Calculated properties

Ti₂V₃C₄ (C2/m) by r2SCAN meta-GGA -> shear modulus G 168 GPa, elastic modulus (E) 406 GPa
YSc₂S₃ (101̄2) surface (P3̄m1) by r2SCAN meta-GGA -> surface formation energy 0.59 J m-2
Fe4Ti2O9 (P1) by r2SCAN+U -> net spin moment 0.00 μB per atom
MnIrO4 (I41md), double counting: following, kelvin: 600 by r2SCAN+DMFT at 600 K -> minimum of the magnetic-ion character at the VBM and at the CBM (DMFT, 0 if gapless or if the gap is set by a wide band) 0.00 %
Ba₃P₂O₆ (P1̄) by diffusion Monte Carlo on cohesion (with LDA's fixed nodes) -> DMC cohesive energy 5.41 eV atom⁻¹
strontium metavanadate (100) surface (Pnma) by r2SCAN+U -> surface formation energy 0.60 J m-2
CuMnVO₄ (Cmcm) by r2SCAN+U -> cell volume per atom 11.6 A^3/atom [experiment: volume = 11.67 Å³/atom (293 K, diffraction)]
ordered Mg₀.₅Cd₀.₅Te (100) surface (P4̄m2) by r2SCAN meta-GGA -> surface formation energy 0.33 J m-2
Cs₂MgH₄ (I4/mmm) by r2SCAN meta-GGA -> mass per unit volume 3.58 g/cm^3, energy relative to competing phases 6 meV per atom, cohesive energy 2.10 eV atom⁻¹
germanium by r2SCAN+rVV10 -> net spin moment 0.00 μB per atom
Sr₂ScF₇ (P2₁/c) by r2SCAN+rVV10 -> K0 81 GPa
copper(I) chromite (R3̄m) by r2SCAN+DMFT at 600 K, paramagnetic -> largest screened local moment along one axis from paramagnetic DMFT 2.90 μ_B
chalcopyrite magnesium silicon diphosphide (116) surface by r2SCAN meta-GGA -> surface formation energy 1.05 J m-2
wurtsalt ZnZrN₂ (P3m1) by HSE06 hybrid DFT -> calculated direct band gap 3.94 eV
BeAl₂SiN₄ (Pmn2₁) by r2SCAN, harmonic -> r2SCAN-calculated lowest optical vibrational frequency at Γ (minus sign for imaginary modes) 248 1/cm, r2SCAN frequency of the highest-lying Γ phonon before the LO-TO correction 877 1/cm, r2SCAN frequency of the softest cell-doubling mode (imaginary shown as negative) 170 1/cm, r²SCAN minimum phonon frequency (negative if imaginary, otherwise set to 0) 0 1/cm, highest frequency in the r²SCAN phonon dispersion 1029 1/cm, mean phonon wavenumber at the r²SCAN level 574 1/cm
FePd5 (Cmmm) by r2SCAN meta-GGA -> relative volume change on filling with nitrogen 41.6 %, mean nitrogen binding energy at interstitial sites -1.23 eV, moles of N atoms taken up per mole of host formula units 4, energy above competing phases after full N insertion 498 meV per atom, absolute value of the volume change per inserted nitrogen atom 9.09 Å^3
Ba₅(BO₃)₃I (C222₁) by PBE0 -> calculated Eg 6.26 eV
SrZnSnSe₄ (Ama2) by r2SCAN+rVV10 -> calculated Eg 2.11 eV [experiment: SrZnSnSe4 (orthorhombic): band gap = 2.14 eV]
Ruddlesden–Popper Sr₄Ru₃O₁₀ (Cmce) by r2SCAN meta-GGA (remark: the magnetic order is undecided) -> net spin moment 0.35 μB per atom
calcium metavanadate (C2/m) by G₀W₀@r2SCAN -> calculated smallest direct gap from G0W0 with spin-orbit coupling 5.20 eV, smallest vertical gap minus band gap by single-shot GW including spin-orbit effects 0.06 eV
pyrite-type SiO2 (Pa-3) by r2SCAN meta-GGA -> formation enthalpy -2.48 eV atom⁻¹ [experiment: SiO2 (cristobalite): formation enthalpy = -3.142 eV/atom (298 K, marked uncertain)]
Ba₃In₂O₅Cl₂ (I4/mmm) by HSE06 hybrid DFT -> bulk modulus K at the HSE06 level 65.3 GPa, modulus of rigidity from HSE06 34 GPa, Young's modulus calculated with HSE06 87 GPa
La₂Al₇ (P3̄m1) by r2SCAN meta-GGA -> cell volume per atom 21.2 A^3/atom
Cd3Ga2Te6 (C2) by r2SCAN meta-GGA -> K0 32 GPa
LaPd5 (P6/mmm) by r2SCAN meta-GGA -> formation enthalpy -0.59 eV atom⁻¹
ordered CdSe₀.₅S₀.₅ (P4̄m2) by HSE06+D3 -> net spin moment 0.00 μB per atom
KMo₃Se₃ (P6₃/m) by r2SCAN meta-GGA -> net spin moment 0.00 μB per atom
Fe₅Ge₂ (101̄4) surface (R3̄m) by r2SCAN+rVV10 -> work function Φ 4.44 eV
Ti₃C (Immm) by r2SCAN meta-GGA -> cell volume per atom 14.6 A^3/atom
Gd₃BiO₃ (C2/m) by r2SCAN meta-GGA -> net spin moment 0.00 μB per atom
CaPd₂As (Pnma) by r2SCAN meta-GGA -> cell volume per atom 18.5 A^3/atom
tetragonal PbVO₃ by r2SCAN meta-GGA -> net spin moment 0.00 μB per atom